DFT results

Sc2BSi2 (I4/mmm) was studied in r2SCAN, where its density equals 2.803 g/cm³, its mean distance to the nearest neighbour equals 2.205 Å, its lattice constant a equals 3.823 Å, its lattice constant c equals 12.72 Å and its mean distance from the Si site to its first shell of neighbours equals 1.896 Å.
Within r2SCAN, L12 TaCo3 (Pm-3m) is found to have a lowest optical phonon at the zone centre (negative if imaginary) of 176.1 cm⁻¹.
Within PET-MAD-S 1.6 (machine-learned potential), SrCa3S4 (Pm-3m) is found to have a volume of 24 Å³/atom.
Cu2O (Pn-3m) (at 16 GPa) was studied in HSE06, where its computed smallest direct gap equals 2.124 eV. As measured, Cu2O (cuprite, Pn-3m) at ambient pressure has a band gap of 2.1 eV.
Within PBEsol, TaAlN2 (P3m1) is found to have a resistivity times mean free path, ρλ (mean over directions) of 13.33 10⁻¹⁶ Ω m², a resistivity times mean free path, ρλ (in the basal plane) of 14.72 10⁻¹⁶ Ω m², a resistivity times mean free path, ρλ (along c) of 11.20 10⁻¹⁶ Ω m², a Poisson's ratio (Hill average) of 0.346, a longitudinal speed of sound in a polycrystal of 6.127 km/s and a transverse speed of sound in a polycrystal of 2.972 km/s.
GaBP2 (P-4m2) (at 1.5 GPa) was studied in GLLB-SC, where its computed band gap equals 0.6 eV.
Within r2SCAN, cubic diamond (carbon) (+1.6% biaxial strain in the (001) plane, other dimensions held) is found to have a mean electron mass of 0.38 m_e. Experimentally, unstrained C (diamond, Fd-3m) has an electron mass of 0.386 m_e (single crystal, conductivity, time-resolved cyclotron resonance).
Within PBEsol, Cd2SnSSe2 (I4mm) is found to have an energy of formation of -0.5 eV/atom.
SrMg2N2 (P-3m1) (+0.8% biaxial strain in the (0001) plane) was studied in LDA, where its hole mass (harmonic mean over directions) equals 0.435 m_e, its energy relative to the unstrained cell equals 1.228 meV/atom and its mean in-plane stress, positive in tension equals 1.836 GPa.
Within PBEsol, InBPSb (R3m) (+1.5% biaxial strain in the (0001) plane) is found to have a bulk modulus of 69 GPa.
cristobalite-type boron phosphate (I-4) (+3% biaxial strain in the (100) plane, other dimensions held) was studied in PBEsol+D3, where its computed smallest direct gap equals 7.807 eV.
Within PBEsol, rock salt barium selenide (Fm-3m) is found to have a volume of 35 Å³/atom. In experiments on it, the volume is 35.94 Å³/atom (diffraction).
Within PET-OMat-S (machine-learned potential), Al2AsSb (P-4m2) (+2% biaxial strain in the (001) plane) is found to have an energy relative to the unstrained cell of 5.713 meV/atom and a mean in-plane stress, positive in tension of 1.665 GPa.
ZrTa2C3 (P-3m1) was studied in PBEsol, where its resistivity from phonons at 300 K (in the basal plane) equals 17.62 μΩ cm, its resistivity from phonons at 300 K (along c) equals 16.28 μΩ cm, its electron-phonon coupling constant λ equals 0.581 and its electrons' mean free path at 300 K equals 6.071 nm.
magnesia (+4.5% shear strain between [001] and [110]) was studied in PBE+D3(BJ), where its hole mass (harmonic mean over directions) equals 0.873 m_e, its energy relative to the unstrained cell equals 8.571 meV/atom and its shear stress equals 6.529 GPa.
Within LDA, C15 ScAl2 is found to have a volume of 17 Å³/atom.
Within AM05, BAlP2 (P-4m2) is found to have a mean electron mass of 0.35 m_e.
Within r2SCAN, A15 Ta3Au (remark: without LO-TO splitting) is found to have a top optical phonon of 227 cm-1.
Ge5Si (P3m1) (+2.25% biaxial strain in the (11-20) plane) was studied in PBEsol (remark: without LO-TO splitting), where its top optical phonon equals 376 cm-1.
CaCd2P2 (P-3m1) (-1.2% biaxial strain in the (0001) plane) was studied in rSCAN, where its computed smallest direct gap equals 1.271 eV. Experimentally, unstrained CaCd2P2 (P-3m1) has a band gap of 1.58 eV (powder, photoluminescence).
CSi7 (R3m) was studied in PBEsol, where its density of states within about 0.2 eV of the Fermi level equals 0.090 states/eV per atom.
Within PBEsol, zinc-blende ZnSe (F-43m) (+1.5% biaxial strain in the (001) plane) is found to have a hole mass (harmonic mean over directions) of 0.207 m_e, an energy relative to the unstrained cell of 2.254 meV/atom and a mean in-plane stress, positive in tension of 1.126 GPa. As measured, unstrained ZnSe (zincblende, F-43m) has a hole mass of 0.6 m_e (300 K).
rhombohedral antimony (-2.25% biaxial strain in the (10-10) plane, other dimensions held) was studied in PBEsol (remark: doubtful), where its electron-phonon coupling constant λ equals 0.245 and its electrons' mean free path at 300 K equals 23.08 nm.
Within revTPSS, vacancy-ordered double perovskite caesium hafnium iodide is found to have a volume of 46 Å³/atom. Experimentally, it has a volume of 43.46 Å³/atom (diffraction).